Relaxed structures from a DFT study of Pb on Y's site in Y3Al5O12 (Ia-3d)

They can include metastable forms and reference structures, such as a clean host or a free molecule. Learned potentials proposed many of the starting structures, and made any amorphous part.

A periodic cell (Al20O48PbY11, charge +1), relaxed in r2SCAN with forces of up to 0.18 eV/Å left:
80
Lattice="6.0052 6.0052 -6.0052 6.0052 6.0052 6.0052 6.0052 -6.0052 -6.0052" pbc="T T T"
O 11.705 0.598 -10.197
Al 10.514 -0.001 -9.011
Al 9.014 2.997 -9.006
O 13.226 2.383 -8.631
O 9.392 1.209 -8.403
Al 12 3 -7.499
O 8.411 3.369 -7.221
O 7.788 -0.37 -6.614
O 6.611 -4.217 -6.374
O 11.409 1.778 -6.373
O 12.61 4.217 -6.375
Al 9.008 -1.498 -6.009
Al 12.014 0.004 -5.986
Y 9.002 1.497 -6.008
Al 9.02 4.495 -6.005
Y 15.012 4.509 -6.008
Al 12.004 6.001 -6.002
O 6.604 1.788 -5.642
O 10.232 -0.37 -5.417
O 7.794 5.627 -5.391
O 13.792 6.374 -5.405
O 8.408 -2.637 -4.795
O 14.416 2.636 -4.796
O 9.613 3.368 -4.785
Y 6.018 -2.97 -4.519
Al 5.995 3.005 -4.515
Y 12.019 3.004 -4.503
O 6.371 -0.609 -4.225
O 12.387 0.602 -4.219
O 11.63 5.396 -4.214
O 8.635 1.21 -3.609
O 15.398 4.795 -3.614
O 9.318 7.192 -3.604
O 4.8 2.396 -3.369
O 7.223 3.616 -3.385
O 13.231 8.403 -3.372
Al 9.003 -2.981 -3
Y 4.504 0.001 -3.007
Al 7.498 -0.001 -3.006
Y 10.511 -0.004 -3
Al 3.012 3.007 -3.011
Al 9.007 2.979 -3.012
Pb 7.511 5.997 -3.003
Al 10.507 6.004 -3.006
Y 13.516 6.001 -3.008
O 4.799 -2.4 -2.641
O 10.79 2.411 -2.637
O 13.234 3.604 -2.636
O 8.632 -1.213 -2.402
O 2.638 1.219 -2.399
O 9.322 4.814 -2.407
O 6.372 0.607 -1.786
O 5.697 5.409 -1.817
O 11.631 6.613 -1.798
Y 6.02 2.973 -1.497
Al 12.014 3.002 -1.507
Y 12.014 9.013 -1.503
O 8.409 2.632 -1.218
O 3.624 3.386 -1.223
O 9.608 8.639 -1.227
O 4.211 -0.366 -0.608
O 10.235 0.371 -0.59
O 7.791 6.386 -0.624
O 11.39 4.222 -0.389
Y 2.993 1.509 -0.036
Al 9.008 1.497 0
Y 8.994 4.494 0.026
Al 12.006 6.009 -0.009
Al 9.021 7.513 -0.005
O 5.385 1.783 0.381
O 6.608 4.216 0.363
O 11.41 10.232 0.367
O 10.217 6.367 0.6
O 9.63 2.619 1.218
Al 6.008 3.002 1.502
O 8.644 4.785 2.392
O 4.782 3.59 2.63
Al 7.517 6.004 2.998
O 6.385 5.404 4.212
Al 6.011 5.998 5.98

A periodic cell (Al20O48PbY11, charge -1), relaxed in r2SCAN:
80
Lattice="6.0052 6.0052 -6.0052 6.0052 6.0052 6.0052 6.0052 -6.0052 -6.0052" pbc="T T T"
O 11.497 0.651 -10.293
Al 8.998 -3.011 -8.996
Al 10.498 -0.008 -9.002
O 13.239 2.532 -8.631
O 9.363 1.213 -8.404
Al 12.005 3.021 -7.494
O 8.401 3.348 -7.224
O 7.805 -0.38 -6.608
O 6.603 -4.218 -6.379
O 11.402 1.786 -6.377
O 12.617 4.219 -6.352
Al 9.021 -1.512 -6.008
Al 6.015 -0.014 -5.999
Y 9.011 1.49 -5.997
Al 9.014 4.489 -6.027
Y 15.013 4.501 -6.001
Al 12.019 6.003 -6
O 6.612 1.772 -5.647
O 7.78 5.627 -5.539
O 10.213 -0.377 -5.367
O 13.809 6.37 -5.39
O 8.409 -2.632 -4.792
O 14.408 2.642 -4.776
O 9.616 3.373 -4.791
Y 6.006 -3.023 -4.489
Al 6 2.968 -4.503
Y 12.007 2.993 -4.495
O 6.384 -0.599 -4.209
O 12.36 0.61 -4.197
O 11.655 5.4 -4.218
O 9.521 7.288 -3.657
O 8.656 1.195 -3.612
O 15.368 4.777 -3.595
O 4.772 2.386 -3.372
O 7.234 3.461 -3.368
O 13.214 8.39 -3.37
Y 4.506 -0.008 -2.997
Al 7.519 -0.008 -2.996
Y 10.508 -0.008 -2.997
Al 9.022 2.981 -2.987
Pb 7.506 5.999 -3.001
Al 10.52 5.998 -2.997
Y 13.512 5.997 -2.997
Al 15.004 9 -3.002
O 4.773 -2.403 -2.621
O 10.804 2.364 -2.628
O 13.213 3.603 -2.625
O 8.657 -1.21 -2.38
O 2.625 1.203 -2.405
O 9.522 4.708 -2.336
O 6.382 0.583 -1.785
O 11.655 6.595 -1.776
O 5.49 5.338 -1.706
Y 6.006 3.008 -1.504
Al 11.997 3.004 -1.493
Y 12.008 9.001 -1.501
O 8.407 2.618 -1.2
O 3.583 3.337 -1.209
O 9.616 8.621 -1.201
O 4.234 -0.383 -0.602
O 10.212 0.362 -0.626
O 7.779 6.368 -0.451
O 11.43 4.209 -0.336
Al 11.995 0 -0.009
Y 3.002 1.487 0.018
Al 9.018 1.497 0.015
Y 9.006 4.504 -0.006
Al 5.991 5.989 0.02
Al 9.015 7.504 0.034
O 5.424 1.781 0.347
O 6.605 4.201 0.385
O 11.401 10.206 0.383
O 10.242 6.373 0.615
O 9.589 2.652 1.22
Al 5.994 2.985 1.504
O 8.631 4.785 2.418
O 4.8 3.626 2.639
Al 3.017 3.008 3
Al 7.493 5.997 3.009
O 6.355 5.379 4.21

A periodic cell (Al20O48PbY11, atomic moments summing to 0.9 μB), relaxed in r2SCAN:
80
Lattice="6.0052 6.0052 -6.0052 6.0052 6.0052 6.0052 6.0052 -6.0052 -6.0052" pbc="T T T"
O 11.583 0.627 -10.249
Al 10.499 -0.009 -9.002
Al 9.005 2.993 -9.002
O 13.236 2.464 -8.626
O 9.373 1.208 -8.398
Al 12.001 3.008 -7.493
O 8.405 3.356 -7.219
O 7.796 -0.379 -6.606
O 6.606 -4.221 -6.37
O 11.403 1.78 -6.373
O 12.613 4.214 -6.36
Al 9.011 -1.511 -6.004
Al 6.008 -0.009 -6.001
Y 9.005 1.493 -5.999
Al 9.017 4.489 -6.012
Y 15.009 4.497 -5.999
Al 12.013 5.997 -5.997
O 6.607 1.775 -5.638
O 7.782 5.622 -5.468
O 10.221 -0.379 -5.39
O 13.801 6.368 -5.392
O 8.407 -2.639 -4.788
O 14.411 2.633 -4.779
O 9.615 3.37 -4.784
Y 6.012 -2.997 -4.497
Al 5.996 2.981 -4.504
Y 12.013 2.994 -4.498
O 6.378 -0.609 -4.212
O 12.373 0.602 -4.203
O 11.645 5.393 -4.213
O 8.645 1.199 -3.608
O 15.379 4.78 -3.6
O 9.434 7.244 -3.632
O 4.784 2.388 -3.366
O 7.23 3.528 -3.373
O 13.222 8.393 -3.367
Al 9.015 -2.992 -2.996
Y 4.505 -0.008 -2.996
Al 7.509 -0.008 -2.996
Y 10.508 -0.008 -2.997
Al 3 2.996 -2.996
Al 9.013 2.977 -2.996
Pb 7.505 6.006 -3.001
Al 10.518 5.997 -2.997
Y 13.512 5.997 -2.997
O 4.783 -2.404 -2.626
O 10.797 2.386 -2.626
O 13.222 3.601 -2.626
O 8.647 -1.214 -2.386
O 2.63 1.206 -2.396
O 9.431 4.753 -2.363
O 6.378 0.593 -1.782
O 5.58 5.363 -1.751
O 11.645 6.6 -1.78
Y 6.013 2.982 -1.495
Al 12.007 2.999 -1.494
Y 12.013 8.999 -1.496
O 8.407 2.623 -1.205
O 3.605 3.36 -1.213
O 9.615 8.625 -1.209
O 4.224 -0.377 -0.601
O 10.221 0.363 -0.603
O 7.782 6.373 -0.526
O 11.408 4.213 -0.36
Y 2.996 1.495 -0.008
Al 9.01 1.495 0.011
Y 8.999 4.495 0.018
Al 5.999 5.997 0.024
Al 9.017 7.505 0.019
O 5.403 1.776 0.372
O 6.606 4.205 0.378
O 11.403 10.215 0.38
O 10.229 6.366 0.613
O 9.61 2.629 1.225
Al 6.003 2.989 1.506
O 8.636 4.782 2.408
O 4.793 3.604 2.638
Al 7.504 5.997 3.009
O 6.367 5.387 4.215
Al 5.998 5.997 5.992

A periodic cell (Al40O96PbY23, charge +1), relaxed in r2SCAN:
160
Lattice="0 0 -12.0104 0 12.0104 0 12.0104 0 0" pbc="T T T"
Al 9.001 1.5 -12.003
Al 3.006 4.505 -12.005
O 5.381 1.78 -11.627
O 6.609 4.214 -11.637
O 0.605 7.793 -11.64
O 11.408 10.23 -11.642
O 7.785 0.367 -11.401
O 4.218 5.635 -11.394
O 10.225 6.372 -11.405
O 1.786 11.63 -11.393
O 9.631 2.619 -10.788
O 2.4 3.364 -10.792
O 8.41 8.641 -10.796
O 3.604 9.375 -10.787
Y 0.007 3.041 -10.516
Al 6.011 2.996 -10.508
Y 6.013 8.999 -10.512
Al 12.001 9.008 -10.519
O 11.696 0.6 -10.194
O 0.369 5.397 -10.224
O 6.372 6.614 -10.218
O 5.622 11.402 -10.219
O 3.315 1.187 -9.608
O 8.642 4.788 -9.613
O 2.626 7.221 -9.608
O 9.389 10.799 -9.616
O 7.227 2.392 -9.375
O 4.782 3.579 -9.378
O 10.803 8.403 -9.375
O 1.215 9.626 -9.388
Pb 1.5 0 -9.007
Al 4.505 0 -9.008
Y 7.505 0 -9.008
Al 10.505 0 -9.007
Al 2.997 3.026 -8.999
Al 9.012 3.003 -9.006
Al 1.496 6.005 -9.007
Y 4.506 6.005 -9.007
Al 7.51 6.005 -9.008
Y 10.506 6.005 -9.008
Al 2.997 8.985 -9.016
Al 9.012 9.007 -9.009
O 1.215 2.385 -8.627
O 10.803 3.607 -8.64
O 4.782 8.432 -8.638
O 7.227 9.618 -8.641
O 9.389 1.211 -8.4
O 2.626 4.789 -8.407
O 8.642 7.222 -8.401
O 3.315 10.823 -8.408
O 5.622 0.607 -7.796
O 6.372 5.397 -7.798
O 0.369 6.614 -7.792
O 11.695 11.41 -7.82
Y 6.013 3.011 -7.503
Al 12.001 3.001 -7.496
Y 0.008 8.97 -7.499
Al 6.011 9.015 -7.507
O 3.604 2.635 -7.228
O 8.41 3.369 -7.219
O 2.4 8.647 -7.223
O 9.63 9.391 -7.227
O 1.786 0.38 -6.624
O 10.224 5.639 -6.61
O 4.218 6.376 -6.621
O 7.785 11.643 -6.615
O 11.408 1.78 -6.372
O 0.605 4.217 -6.375
O 6.609 7.796 -6.379
O 5.381 10.23 -6.387
Al 0.004 0.009 -5.982
Al 6 0.002 -6.004
Al 3.011 1.512 -6.006
Y 8.998 1.504 -5.996
Y 3.004 4.508 -5.997
Al 9.01 4.506 -6.002
Al 6.005 6.007 -6.006
Al 12.009 6.002 -6
Al 3.005 7.506 -6.01
Y 9.004 7.509 -6.001
Y 2.993 10.503 -5.967
Al 9.001 10.51 -6.011
O 6.602 1.789 -5.638
O 5.397 4.219 -5.636
O 11.406 7.793 -5.633
O 0.602 10.226 -5.644
O 4.209 0.367 -5.4
O 7.792 5.638 -5.404
O 1.788 6.376 -5.405
O 10.23 11.64 -5.428
O 2.397 2.632 -4.791
O 9.615 3.371 -4.788
O 3.605 8.636 -4.79
O 8.403 9.382 -4.793
Al 6.001 3.005 -4.501
Y 12.008 3.011 -4.499
Y 6.008 9.005 -4.505
Al 12.006 9.013 -4.503
O 0.375 0.601 -4.219
O 11.642 5.398 -4.216
O 5.634 6.611 -4.219
O 6.37 11.405 -4.219
O 8.64 1.21 -3.611
O 3.369 4.791 -3.61
O 9.377 7.222 -3.608
O 2.632 10.794 -3.61
O 4.787 2.398 -3.369
O 7.219 3.604 -3.37
O 1.213 8.408 -3.374
O 10.794 9.624 -3.373
Al 1.506 0 -3.002
Y 4.505 0.001 -3.001
Al 7.502 0 -3.001
Y 10.506 0 -3.002
Al 3.002 3.007 -3.006
Al 9.007 3.002 -3.001
Y 1.5 6.004 -3.002
Al 4.503 6.005 -3.003
Y 7.505 6.005 -3.003
Al 10.507 6.005 -3.002
Al 3.002 9.003 -2.999
Al 9.007 9.008 -3.003
O 10.794 2.386 -2.631
O 1.214 3.602 -2.632
O 7.219 8.406 -2.635
O 4.787 9.613 -2.635
O 2.632 1.216 -2.394
O 9.376 4.788 -2.396
O 3.369 7.219 -2.396
O 8.64 10.8 -2.393
O 6.37 0.606 -1.785
O 5.634 5.399 -1.786
O 11.643 6.611 -1.788
O 0.375 11.41 -1.786
Y 6.006 3.005 -1.499
Al 12.007 2.997 -1.502
Al 6.001 9.005 -1.503
Y 12.008 8.999 -1.505
O 8.403 2.629 -1.211
O 3.605 3.375 -1.214
O 9.616 8.638 -1.216
O 2.396 9.378 -1.214
O 10.23 0.37 -0.575
O 1.788 5.634 -0.6
O 7.792 6.372 -0.602
O 4.209 11.643 -0.604
O 0.602 1.784 -0.36
O 11.407 4.217 -0.372
O 5.396 7.791 -0.369
O 6.602 10.222 -0.367
Y 2.994 1.508 -0.038
Y 9.006 4.501 -0.001
Al -0.001 6.008 -0.004
Al 6.005 6.004 0.001
Y 3.003 7.503 -0.009
Al 9.011 7.504 -0.002
Al 3.011 10.499 0.001
Y 8.999 10.506 -0.009
Al 0.004 12.001 -0.023
Al 6 12.009 -0.001

A periodic cell (Al40O96PbY23, charge -1), relaxed in r2SCAN:
160
Lattice="0 0 -12.0104 0 12.0104 0 12.0104 0 0" pbc="T T T"
Y 3.006 1.498 -11.993
Y 3 7.505 -12.002
Al 9.002 7.509 -12.008
Y 9.013 10.512 -12.001
O 5.428 1.797 -11.664
O 0.596 7.784 -11.659
O 6.612 4.222 -11.646
O 11.4 10.216 -11.632
O 1.776 11.643 -11.555
O 7.804 0.372 -11.41
O 4.222 5.637 -11.424
O 10.218 6.378 -11.405
O 9.586 2.656 -10.805
O 2.404 3.385 -10.806
O 8.391 8.636 -10.794
O 3.613 9.386 -10.802
Al 5.998 3.009 -10.512
Y 12.008 2.986 -10.506
Y 6 9.017 -10.506
Al 12 8.981 -10.511
O 11.494 0.655 -10.299
O 0.369 5.412 -10.222
O 6.379 6.607 -10.23
O 5.658 11.408 -10.231
O 3.52 1.292 -9.662
O 8.631 4.794 -9.613
O 2.659 7.199 -9.629
O 9.356 10.787 -9.61
O 7.209 2.402 -9.38
O 4.806 3.652 -9.375
O 10.774 8.399 -9.377
O 1.227 9.463 -9.374
Pb 1.502 0 -9.007
Al 4.521 0 -9.007
Y 7.507 -0.001 -9.008
Al 10.492 0 -9.008
Al 3.018 3.018 -9.016
Al 8.996 3.005 -9.013
Al 1.51 6.005 -9.007
Y 4.512 6.005 -9.007
Al 7.501 6.005 -9.007
Y 10.507 6.006 -9.007
Al 3.018 8.992 -8.999
Al 8.996 9.005 -9.002
O 1.227 2.548 -8.641
O 10.774 3.613 -8.637
O 4.806 8.359 -8.639
O 7.209 9.608 -8.635
O 9.356 1.224 -8.406
O 2.659 4.812 -8.386
O 8.631 7.216 -8.402
O 3.519 10.718 -8.353
O 5.658 0.602 -7.784
O 6.379 5.404 -7.785
O 0.369 6.599 -7.793
O 11.494 11.356 -7.716
Y 6.001 2.993 -7.509
Al 12 3.029 -7.504
Al 5.998 9.001 -7.502
Y 12.008 9.025 -7.509
O 3.613 2.625 -7.213
O 8.391 3.374 -7.221
O 2.404 8.625 -7.209
O 9.586 9.354 -7.21
O 10.218 5.632 -6.61
O 4.222 6.374 -6.59
O 7.804 11.638 -6.605
O 1.776 0.367 -6.46
O 11.4 1.795 -6.383
O 0.596 4.227 -6.356
O 6.612 7.788 -6.368
O 5.428 10.213 -6.351
Al 3.014 1.503 -5.978
Y 9.013 1.499 -6.014
Y 3 4.505 -6.013
Al 9.002 4.501 -6.007
Al 6.006 6.003 -6.002
Al 12.009 6.007 -6.003
Al 3.006 7.506 -5.991
Y 9.005 7.502 -6.005
Y 3.006 10.512 -6.021
Al 9.016 10.505 -5.998
Al 6.017 12.005 -6.002
Al 11.995 12.002 -5.989
O 6.622 1.787 -5.633
O 5.403 4.214 -5.636
O 11.401 7.784 -5.638
O 0.599 10.212 -5.622
O 4.24 0.37 -5.395
O 7.791 5.631 -5.395
O 1.788 6.374 -5.392
O 10.208 11.643 -5.356
O 2.407 2.651 -4.781
O 9.61 3.371 -4.794
O 3.612 8.641 -4.781
O 8.402 9.371 -4.785
Y 0.003 2.995 -4.502
Al 6.012 3 -4.506
Y 6.008 9.009 -4.499
Al 12.007 8.994 -4.503
O 0.344 0.622 -4.196
O 11.637 5.402 -4.215
O 5.64 6.609 -4.214
O 6.383 11.405 -4.213
O 8.635 1.223 -3.603
O 3.376 4.792 -3.605
O 9.373 7.217 -3.606
O 2.634 10.796 -3.595
O 4.795 2.398 -3.375
O 7.223 3.613 -3.376
O 1.215 8.395 -3.372
O 10.791 9.594 -3.371
Al 1.493 0 -3.002
Y 4.507 0 -3.002
Al 7.512 0 -3.002
Y 10.501 0 -3.002
Al 3.005 3.004 -3
Al 9.007 3.005 -3.004
Y 1.501 6.005 -3.003
Al 4.507 6.005 -3.002
Y 7.507 6.005 -3.003
Al 10.507 6.005 -3.002
Al 3.005 9.007 -3.004
Al 9.007 9.005 -3
O 10.791 2.417 -2.633
O 1.215 3.615 -2.633
O 7.222 8.397 -2.629
O 4.795 9.613 -2.629
O 2.634 1.215 -2.409
O 9.373 4.793 -2.399
O 3.376 7.218 -2.4
O 8.635 10.787 -2.401
O 6.383 0.606 -1.792
O 5.64 5.401 -1.79
O 11.637 6.607 -1.789
O 0.344 11.389 -1.809
Y 6.009 3.002 -1.505
Al 12.008 3.016 -1.501
Y 0.003 9.015 -1.502
Al 6.012 9.01 -1.498
O 8.402 2.639 -1.219
O 3.612 3.369 -1.223
O 9.61 8.639 -1.211
O 2.407 9.359 -1.224
O 10.208 0.368 -0.649
O 1.788 5.635 -0.613
O 7.791 6.378 -0.61
O 4.24 11.641 -0.609
O 0.599 1.798 -0.382
O 11.401 4.226 -0.367
O 5.403 7.796 -0.368
O 6.622 10.224 -0.372
Al 6.017 0.005 -0.002
Al 11.995 0.009 -0.015
Al 9.016 1.505 -0.006
Al 3.006 4.504 -0.013
Y 9.005 4.509 0.001
Al 6.006 6.007 -0.002
Al 12.009 6.004 -0.001
Al 3.014 10.507 -0.026

A periodic cell (Al40O96PbY23, atomic moments summing to 0.9 μB), relaxed in r2SCAN:
160
Lattice="0 0 -12.0104 0 12.0104 0 12.0104 0 0" pbc="T T T"
O 0.601 7.789 -11.652
O 5.403 1.79 -11.645
O 6.611 4.219 -11.643
O 11.402 10.223 -11.637
O 1.778 11.635 -11.481
O 7.795 0.37 -11.407
O 4.221 5.636 -11.41
O 10.222 6.376 -11.405
O 9.609 2.638 -10.798
O 2.403 3.377 -10.8
O 8.4 8.638 -10.796
O 3.61 9.382 -10.796
Y 0.005 3.014 -10.508
Al 6.004 3.006 -10.511
Y 6.006 9.007 -10.511
Al 12 8.993 -10.516
O 11.592 0.629 -10.25
O 0.371 5.404 -10.224
O 6.377 6.61 -10.225
O 5.643 11.405 -10.225
O 3.421 1.242 -9.636
O 8.638 4.792 -9.614
O 2.646 7.209 -9.619
O 9.371 10.794 -9.613
O 7.217 2.399 -9.379
O 4.794 3.617 -9.376
O 10.787 8.401 -9.376
O 1.224 9.536 -9.383
Pb 1.501 0 -9.008
Al 4.516 0 -9.008
Y 7.507 0 -9.009
Al 10.497 0 -9.008
Al 3.009 3.023 -9.007
Al 9.004 3.004 -9.01
Al 1.505 6.005 -9.008
Y 4.51 6.006 -9.008
Al 7.507 6.005 -9.008
Y 10.509 6.005 -9.008
Al 3.009 8.988 -9.009
Al 9.004 9.007 -9.006
O 1.225 2.472 -8.632
O 10.788 3.61 -8.64
O 4.794 8.394 -8.639
O 7.218 9.611 -8.638
O 9.37 1.217 -8.403
O 2.646 4.801 -8.397
O 8.637 7.219 -8.402
O 3.422 10.768 -8.379
O 5.643 0.605 -7.791
O 6.377 5.401 -7.791
O 0.371 6.607 -7.793
O 11.591 11.381 -7.765
Y 6.007 3.004 -7.505
Al 12 3.017 -7.5
Y 0.005 8.996 -7.506
Al 6.005 9.006 -7.505
O 3.611 2.629 -7.22
O 8.4 3.372 -7.221
O 2.403 8.635 -7.215
O 9.609 9.374 -7.218
O 10.222 5.635 -6.611
O 4.221 6.376 -6.606
O 7.795 11.64 -6.61
O 1.778 0.375 -6.534
O 11.402 1.788 -6.379
O 0.601 4.223 -6.365
O 6.611 7.792 -6.373
O 5.404 10.221 -6.371
Al 12.004 0.001 -5.985
Al 3.012 1.508 -5.99
Y 9.007 1.503 -6.005
Y 3.003 4.506 -6.006
Al 9.007 4.504 -6.006
Al -0.001 6.004 -6.003
Al 6.006 6.005 -6.004
Al 3.007 7.506 -5.999
Y 9.005 7.504 -6.004
Y 2.998 10.509 -5.993
Al 9.008 10.507 -6.003
Al 6.009 12.009 -6.004
O 6.613 1.788 -5.636
O 5.401 4.217 -5.636
O 11.404 7.788 -5.637
O 0.6 10.218 -5.632
O 4.225 0.369 -5.398
O 7.792 5.635 -5.4
O 1.788 6.375 -5.399
O 10.218 11.642 -5.391
O 2.402 2.644 -4.786
O 9.612 3.372 -4.791
O 3.609 8.64 -4.785
O 8.401 9.376 -4.789
Y -0.001 3.002 -4.503
Al 6.006 3.003 -4.505
Y 6.007 9.007 -4.502
Al 12.006 9.002 -4.503
O 0.356 0.611 -4.207
O 11.64 5.4 -4.216
O 5.638 6.611 -4.217
O 6.375 11.405 -4.217
O 8.635 1.217 -3.607
O 3.373 4.793 -3.609
O 9.375 7.22 -3.608
O 2.631 10.795 -3.603
O 4.791 2.398 -3.373
O 7.221 3.609 -3.374
O 1.214 8.401 -3.373
O 10.792 9.609 -3.373
Al 1.497 0.001 -3.003
Y 4.504 0.001 -3.002
Al 7.506 0 -3.003
Y 10.501 0.001 -3.003
Al 3.003 3.006 -3.004
Al 9.007 3.005 -3.003
Y 1.501 6.005 -3.003
Al 4.505 6.006 -3.003
Y 7.507 6.005 -3.003
Al 10.508 6.006 -3.003
Al 3.003 9.005 -3.001
Al 9.006 9.007 -3.002
O 10.792 2.403 -2.633
O 1.214 3.61 -2.634
O 7.221 8.402 -2.633
O 4.791 9.614 -2.632
O 2.631 1.216 -2.401
O 9.375 4.792 -2.398
O 3.372 7.219 -2.398
O 8.635 10.794 -2.398
O 6.375 0.607 -1.789
O 5.637 5.401 -1.789
O 11.64 6.61 -1.79
O 0.356 11.4 -1.799
Y 6.007 3.005 -1.504
Al 12.006 3.01 -1.503
Y -0.001 9.008 -1.503
Al 6.006 9.008 -1.502
O 8.402 2.636 -1.217
O 3.609 3.372 -1.221
O 9.612 8.639 -1.215
O 2.401 9.367 -1.22
O 10.219 0.369 -0.614
O 1.788 5.636 -0.607
O 7.792 6.376 -0.607
O 4.225 11.643 -0.607
O 0.599 1.794 -0.374
O 11.404 4.223 -0.368
O 5.401 7.794 -0.37
O 6.613 10.223 -0.37
Al 6.009 0.003 -0.002
Al 12.004 0 -0.02
Y 2.997 1.503 -0.011
Al 9.008 1.504 -0.003
Al 3.007 4.506 -0.006
Y 9.005 4.507 -0.002
Al -0.001 6.007 -0.003
Al 6.006 6.006 -0.002
Y 3.003 7.505 0
Al 9.006 7.507 -0.001
Al 3.012 10.503 -0.015
Y 9.007 10.508 -0.001

A periodic cell (Al20O48PbY11, charge +1), relaxed in HSE06:
80
Lattice="6.0052 6.0052 -6.0052 6.0052 6.0052 6.0052 6.0052 -6.0052 -6.0052" pbc="T T T"
O 11.726 0.589 -10.184
Al 10.515 -0.001 -9.011
Al 9.016 2.998 -9.006
O 13.222 2.381 -8.636
O 9.39 1.205 -8.405
Al 12.001 2.998 -7.502
O 8.412 3.365 -7.218
O 7.792 -0.366 -6.611
O 6.607 -4.216 -6.369
O 11.409 1.783 -6.37
O 12.609 4.212 -6.371
Al 9.008 -1.501 -6.01
Y 9.004 1.499 -6.009
Al 9.02 4.494 -6.004
Y 15.011 4.506 -6.007
Al 12.005 5.999 -6.004
O 6.603 1.791 -5.645
O 10.232 -0.368 -5.426
O 7.799 5.628 -5.385
O 13.797 6.37 -5.405
O 8.41 -2.642 -4.795
O 14.418 2.639 -4.799
O 9.612 3.363 -4.789
Y 6.02 -2.967 -4.516
Al 5.995 3.006 -4.515
Y 12.017 3.004 -4.504
O 6.37 -0.609 -4.22
O 12.383 0.603 -4.214
O 11.631 5.399 -4.211
O 8.64 1.207 -3.61
O 15.395 4.798 -3.612
O 9.295 7.178 -3.595
O 4.802 2.397 -3.367
O 7.216 3.624 -3.381
O 13.229 8.404 -3.37
Al 9.001 -2.981 -2.996
Y 4.505 -0.001 -3.005
Al 7.501 0 -3.006
Y 10.511 -0.002 -3.005
Al 3.011 3.005 -3.01
Al 9 2.98 -3.016
Pb 7.508 6.004 -3.003
Al 10.505 6.004 -3.006
Y 13.514 6.003 -3.006
O 4.803 -2.399 -2.645
O 10.789 2.418 -2.639
O 13.229 3.605 -2.64
O 8.639 -1.209 -2.401
O 2.641 1.214 -2.397
O 9.295 4.829 -2.416
O 6.37 0.608 -1.791
O 5.719 5.416 -1.83
O 11.632 6.61 -1.801
Y 6.021 2.966 -1.498
Al 12.013 3.003 -1.505
Y 12.016 9.007 -1.505
O 8.41 2.641 -1.215
O 3.626 3.382 -1.221
O 9.612 8.646 -1.223
O 4.208 -0.363 -0.607
O 10.234 0.368 -0.584
O 7.8 6.38 -0.627
O 11.39 4.22 -0.384
Y 2.99 1.507 -0.039
Al 9.008 1.5 -0.001
Y 8.996 4.496 0.032
Al 6.015 6.015 0.019
Al 12.004 6.009 -0.007
Al 9.021 7.514 -0.008
O 5.385 1.784 0.378
O 6.607 4.214 0.358
O 11.409 10.226 0.358
O 10.213 6.365 0.602
O 9.631 2.622 1.215
Al 6.009 3 1.5
O 8.646 4.79 2.392
O 4.784 3.584 2.632
Al 7.515 6.005 3
O 6.378 5.401 4.208
Al 6.016 5.994 5.981

A periodic cell (Al20O48PbY11, charge -1), relaxed in HSE06:
80
Lattice="6.0052 6.0052 -6.0052 6.0052 6.0052 6.0052 6.0052 -6.0052 -6.0052" pbc="T T T"
O 11.502 0.65 -10.289
Al 8.998 -3.011 -8.996
Al 10.498 -0.008 -9.002
O 13.235 2.533 -8.636
O 9.358 1.209 -8.404
Al 12.005 3.021 -7.494
O 8.402 3.343 -7.219
O 7.81 -0.375 -6.608
O 6.603 -4.214 -6.374
O 11.403 1.791 -6.372
O 12.616 4.214 -6.347
Al 9.021 -1.512 -6.008
Al 6.015 -0.014 -5.999
Y 9.011 1.49 -5.997
Al 9.014 4.489 -6.027
Y 15.013 4.501 -6.001
Al 12.019 6.003 -6
O 6.611 1.776 -5.652
O 7.784 5.632 -5.539
O 10.209 -0.372 -5.367
O 13.813 6.365 -5.391
O 8.41 -2.637 -4.796
O 14.408 2.647 -4.78
O 9.615 3.368 -4.795
Y 6.006 -3.023 -4.489
Al 6 2.968 -4.503
Y 12.007 2.993 -4.496
O 6.379 -0.598 -4.204
O 12.355 0.609 -4.193
O 11.661 5.401 -4.213
O 9.516 7.284 -3.657
O 8.661 1.191 -3.611
O 15.363 4.781 -3.594
O 4.777 2.387 -3.367
O 7.23 3.461 -3.363
O 13.21 8.391 -3.365
Y 4.506 -0.008 -2.997
Al 7.519 -0.008 -2.996
Y 10.508 -0.008 -2.997
Al 9.022 2.981 -2.987
Pb 7.506 6 -3.001
Al 10.52 5.998 -2.997
Y 13.512 5.997 -2.997
Al 15.004 9 -3.002
O 4.778 -2.403 -2.626
O 10.809 2.365 -2.633
O 13.208 3.602 -2.63
O 8.662 -1.206 -2.38
O 2.631 1.199 -2.406
O 9.517 4.712 -2.337
O 6.377 0.582 -1.789
O 11.66 6.594 -1.78
O 5.495 5.339 -1.71
Y 6.006 3.008 -1.504
Al 11.998 3.004 -1.493
Y 12.009 9.001 -1.501
O 8.408 2.623 -1.196
O 3.582 3.332 -1.205
O 9.616 8.626 -1.197
O 4.23 -0.378 -0.602
O 10.208 0.357 -0.625
O 7.783 6.363 -0.45
O 11.431 4.204 -0.331
Al 11.995 0 -0.009
Y 3.002 1.487 0.018
Al 9.018 1.497 0.015
Y 9.006 4.505 -0.006
Al 5.991 5.989 0.02
Al 9.015 7.504 0.034
O 5.425 1.785 0.343
O 6.604 4.197 0.38
O 11.402 10.201 0.378
O 10.238 6.368 0.614
O 9.588 2.657 1.216
Al 5.994 2.985 1.504
O 8.637 4.789 2.419
O 4.804 3.625 2.645
Al 3.017 3.008 3
Al 7.493 5.997 3.009
O 6.35 5.38 4.206
